Computed values

Within BEEF-vdW, HfMnCoSn [F-43m] is found to have a bulk modulus of 168 GPa.
C₄H₆Te₂ [Fdd2] was studied in r²SCAN+D3(BJ), where its theoretical band gap equals 2.7 eV.
Within HSE06+D3(BJ), C₆H₈N₂O₄ [P2₁/c] is found to have a theoretical smallest direct gap of 4.740 eV.
CoPdNi₄ [C2/m] (+3% uniaxial strain along [100], other dimensions held) was studied in r²SCAN, where its density of states within about 0.2 eV of the Fermi level equals 0.944 states/eV per atom, its spin polarisation near the Fermi level equals -70.02 %, its largest spin moment on one atom equals 2.072 μB, its energy relative to the unstrained cell equals 8.211 meV/atom and its uniaxial stress, positive in tension equals 7.552 GPa.
VRh3 [Pm-3m] (-1.6% biaxial strain in the (001) plane) was studied in HSE, where its theoretical band gap equals 0.0 eV.
MgCd2S2Se [I4mm] was studied in HSE, where its theoretical smallest direct gap equals 2.333 eV.
Within r²SCAN, HfV₂Ta₆C₆ [Immm] (-2.4% biaxial strain in the (010) plane) is found to have a volume of 12 Å³ per atom.
Within HSE, Sr2CrTaO6 [P4/mcc] (remark: not the ground state; doubtful: it includes the strain energy of another functional's geometry) is found to have an energy relative to the I4/m order of 36.08 meV/atom.
Na₂Y₂SbCl₅ [I4/mmm] (at 1 GPa) was studied in optB88-vdW, where its volume equals 28 Å³ per atom.
YV₄Cu₃O₁₂ [Im3̄] was studied in r²SCAN, where its theoretical band gap equals 0.0 eV.
Within PET-OMat-S (machine-learned potential), Zn₃SnSe₄ [I4̄2m] is found to have an energy of formation of -0.5 eV per atom.
Within PET-OMat-S (machine-learned potential), SrPdNi4 [P-6m2] (remark: without LO-TO splitting) is found to have a top optical phonon of 261 cm⁻¹.
Within HSE, BeHgSiSe4 [I-4] is found to have a volume of 24 Å³ per atom.
B₄BiAsSb₂ [Amm2] (+1.6% biaxial strain in the (001) plane, other dimensions held) was studied in HLE17, where its median energy of the optical transitions equals 4.458 eV.
Within DD-r²SCANH, C₃H₃BrO₂ [Cmc2₁] (at 4 GPa) is found to have a theoretical band gap of 5.1 eV.
Within AM05, La2Ni3MnSn4 [P-4m2] (remark: not the ground state) is found to have a density of states within about 0.2 eV of the Fermi level of 0.682 states/eV per atom, a spin polarisation near the Fermi level of -4.91 % and a largest spin moment on one atom of 3.476 μB.
MnFe₃PtNi₃ [Imm2] was studied in MACE-MPA-0 (machine-learned potential), where its energy of formation equals -0.1 eV per atom.
C6Cl4O2 [P21/c] (-1.5% biaxial strain in the (001) plane) was studied in LDA, where its theoretical band gap equals 1.4 eV.
Within HSE, TaMo₆ [Fmmm] is found to have an energy of formation of 0.0 eV per atom.
Al₄NP₂Sb [Amm2] (Pm order with 62% unlike pairs) was studied in HSE, where its density of states within about 0.4 eV of the Fermi level equals 0.094 states/eV per atom.
Zr₂SnTiTe₈ [C2/m] (+3% biaxial strain in the (001) plane, other dimensions held) was studied in r²SCAN+D3(BJ) (remark: doubtful), where its energy relative to the unstrained cell equals 13.62 meV/atom.
CuZn2AlTe4 [Ama2] was studied in SevenNet-0 (machine-learned potential), where its volume equals 29 Å³ per atom.
NbNi₅ [F4̄3m] (at 6 GPa) was studied in r²SCAN, where its density of states within about 0.2 eV of the Fermi level equals 0.689 states/eV per atom.
Within MS-PBEl, Cu6Al [R-3] is found to have a density of states within about 0.2 eV of the Fermi level of 0.305 states/eV per atom.
IrAuS4 [P2/m] was studied in MACE-MPA-0 (machine-learned potential), where its lowest optical phonon at the zone centre (negative if imaginary) equals 64.13 cm⁻¹.
SrAu₂Ga₂ [P4/nmm] (at 3 GPa) was studied in MS-PBEl, where its density of states within about 0.2 eV of the Fermi level equals 0.414 states/eV per atom.
Within GGA-PBEsol, ordered Au₂SiTe₀.₅Se₂.₅ [Cm] is found to have a shear modulus (Hill average) of 8.97 GPa, a Young's modulus (Hill average) of 24.07 GPa, a Poisson's ratio (Hill average) of 0.342, a longitudinal speed of sound in a polycrystal of 2.242 km/s, a transverse speed of sound in a polycrystal of 1.099 km/s and an elastic Debye temperature of 124.9 K.
Within r²SCAN, MgHf2Ni9 [P4/mmm] (+1.6% biaxial strain in the (001) plane) is found to have a strain normal to the (001) plane of -1.738 %.
RuIrO₄ [Pmn2₁] was studied in LDA, where its density of states within about 0.4 eV of the Fermi level equals 0.550 states/eV per atom, its shear modulus (Hill average) equals 100.1 GPa, its Young's modulus (Hill average) equals 272.1 GPa, its Poisson's ratio (Hill average) equals 0.359, its longitudinal speed of sound in a polycrystal equals 6.854 km/s and its transverse speed of sound in a polycrystal equals 3.211 km/s.
ZrPd₂RuSi₄ [Pm] was studied in MACE-MPA-0 (machine-learned potential), where its lowest optical phonon at the zone centre (negative if imaginary) equals 75.81 cm⁻¹.
In experiments on unstrained Mn3N2 (I4/mmm), the ordered moment is 3.4 μB (for Mn, 11 K, neutron powder diffraction). manganese(II) nitride [I4/mmm] (-3% uniaxial strain along [001]) was studied in r²SCAN (remark: not the ground state), where its density of states within about 0.2 eV of the Fermi level equals 0.488 states/eV per atom, its spin polarisation near the Fermi level equals -1.11 % and its largest spin moment on one atom equals 3.032 μB.
Within HSE, ordered Hf₂TiSi₀.₅Ge₁.₅ [Amm2] (+2.4% uniaxial strain along [100], other dimensions held) is found to have a density of states within about 0.2 eV of the Fermi level of 0.584 states/eV per atom, an energy relative to the unstrained cell of 7.549 meV/atom and a uniaxial stress, positive in tension of 5.458 GPa.